iron monosulfide (FeS) in P-6m2, at 3 GPa / LDA (remark: not the ground state) / total magnetic moment per atom 0.9 μ_B/atom
SnBiSe3 in R-3, -1.6% biaxial strain in the (0001) plane / HSE06+D3 / ε_⊥ (normal to the (0001) plane) 1.524 %
LaNiRuAl2 in P4/nmm / PBEsol / electronic DOS in a window of about ±0.2 eV centered on the Fermi energy 0.781 states/eV per atom
C16H11ISe in P1 / rVV10 / calculated band gap 1.0 eV
ZrFe6Ge4Si2 in P6/mmm / PET-OMat-S (machine-learned potential) / incompressibility 132 GPa
WCu3Ni4 in I4/mmm / EAM (force field) / minimum optical phonon frequency ω_min at the Γ point (imaginary modes negative) 131.8 cm-1
β-uranium disilicide, +3% biaxial strain in the (10-10) plane, other dimensions held / PET-OMat-S (machine-learned potential) (remark: without LO-TO splitting) / highest-frequency Γ mode without LO–TO splitting 419 cm-1
Mn2Cu3Al in P4mm / PBEsol / atomic volume 12 Å^3/atom
FeSb2O6 in P-31c / LDA (remark: doubtful: it includes the strain energy of another functional's geometry) / E_rel (reference: P-31m ordering, 67% unlike pairs) -56.42 meV per atom
Y2Cd3Si2 in C2/m / r2SCAN / atomic volume 21 Å^3/atom
ReW3Se7Te in P3m1 / r²SCAN+D3(BJ) / single-crystal elastic constant C33 52.69 GPa / single-crystal elastic constant C44 16.54 GPa / Poisson's ratio (Voigt–Reuss–Hill average) 0.213
BeZn3TeS3 in Imm2, Cm order with 42% unlike pairs / HSE06 / median of the energy distribution of optical transitions 6.849 eV
TiZrPtS6 in P3m1, at 1 GPa / HSE06+D3(BJ) / calculated band gap 0.8 eV
VMoS3Se in P3m1 / LDA / electronic DOS in a window of about ±0.4 eV centered on the Fermi energy 0.383 states/eV per atom / degree of spin polarisation around E_F -11.39 % / maximum local spin moment 0.583 μ_B
silicon(IV) oxide (SiO2) in P212121, -0.5% biaxial strain in the (001) plane / PBEsol / atomic volume 15 Å^3/atom [experiment: unstrained SiO2 (P212121): volume 15.57 Å³/atom (diffraction)]
RuCoAg2Al6 in P3m1, -1.2% biaxial strain in the (10-10) plane / PBEsol / atomic volume 15 Å^3/atom
Sr2MgTe3 in P-3m1, P3m1 order with 17% unlike pairs / HSE06 / atomic volume 33 Å^3/atom
ZrTaSe2Te2 in P-3m1, at 2 GPa / optB86b-vdW / electronic DOS in a window of about ±0.2 eV centered on the Fermi energy 0.487 states/eV per atom
Mn4CoPtNi4 in P4/m, +3% biaxial strain in the (001) plane, other dimensions held / HSE06 (remark: not the ground state) / electronic DOS in a window of about ±0.2 eV centered on the Fermi energy 0.344 states/eV per atom / degree of spin polarisation around E_F -34.47 % / maximum local spin moment 3.995 μ_B
Sr4Bi2O in I4mm / TM (remark: doubtful: it includes the strain energy of another functional's geometry) / enthalpy of formation -1.5 eV per atom
MgHf2B6 in P6/mmm / HSE06 / calculated band gap 0.0 eV
LaSc3O6 in Imm2 / MACE-MPA-0+D3(BJ) (machine-learned potential) / enthalpy of formation -3.7 eV per atom
LuFeSi in P4/nmm / r2SCAN / single-crystal elastic constant C33 161.5 GPa / single-crystal elastic constant C44 54.56 GPa / Poisson's ratio (Voigt–Reuss–Hill average) 0.246 / longitudinal wave velocity of the polycrystalline aggregate 4.953 km/s / transverse sound velocity v_t of the polycrystalline aggregate 2.875 km/s / Θ_D (elastic) 373.2 K
yttrium hypocarbide (Y2C) in R-3m / HISS / incompressibility 73 GPa
W2Ir6SiGe3 in I4mm / MACE-MPA-0 (machine-learned potential) / atomic volume 15 Å^3/atom
Zr2WRu3Si3 in Amm2 / SG4 / enthalpy of formation -0.8 eV per atom
In4TeSe2S in P3m1 / SevenNet-l3i5+D3(BJ) (machine-learned potential) / minimum optical phonon frequency ω_min at the Γ point (imaginary modes negative) 15.79 cm-1
Fe3IrN in Pm-3m / vdW-DF-C09 (remark: doubtful: it includes the strain energy of another functional's geometry) / enthalpy of formation -0.2 eV per atom
SrTiIrAl in F-43m / mBJ+SOC / hole eff. mass (directional harmonic avg.) 0.479 mₑ
Zr2SnSe6 in P-31m / PET-OMat-S+D3(BJ) (machine-learned potential) / atomic volume 25 Å^3/atom
Y5N3O3 in Pmm2 / evGW0@r²SCAN / calculated direct band gap 3.602 eV
LaPdPb2 in Cmcm / HSE06 / atomic volume 27 Å^3/atom